Compound & Symmetry & System & Functional & V/N [Å^3/atom] & experiment \\
\hline
KHg₂InSe₄ & I222 & - & WC & 30.0 & - \\
α-Ti & - & - & EAM (force field) & 17.9 & volume 17.66 Å³/atom (diffraction) \\
LaLuCo₂Si₂ & Imma & +1.2% uniaxial strain along [100] & DFT (PBEsol) & 17.6 & - \\
Ga₂Al₂As₃Sb & Fmm2 & - & PET-MAD-S 1.6 (machine-learned potential) & 24.3 & - \\
TiAs & P63/mmc & +1.5% uniaxial strain along [11-20] & LAK & 17.9 & - \\
InAlSb₂ & P3m1 & -2.25% biaxial strain in the (0001) plane & DFT (PBEsol) & 30.8 & - \\
high-pressure clinoenstatite (MgSiO₃) & C2/c & -2.25% biaxial strain in the (001) plane & DFT (PBEsol) & 9.8 & unstrained MgSiO3 (Pbca): volume 10.41 Å³/atom (diffraction) \\
SrIr₃Ga₂ & P6/mmm & - & DFT-LDA & 17.2 & - \\
Rb2BiSbO4 & C2 & - & r2SCAN+D3(BJ) & 20.4 & - \\
Ba₂LaTaO₆ & R3̄ & - & r2SCAN+D3(BJ) & 16.1 & - \\
Ca3S2Te & P-3m1 & -2.25% biaxial strain in the (0001) plane & r2SCAN+D4 & 25.1 & - \\
V2Mo & P-3m1 & - & TM & 14.0 & - \\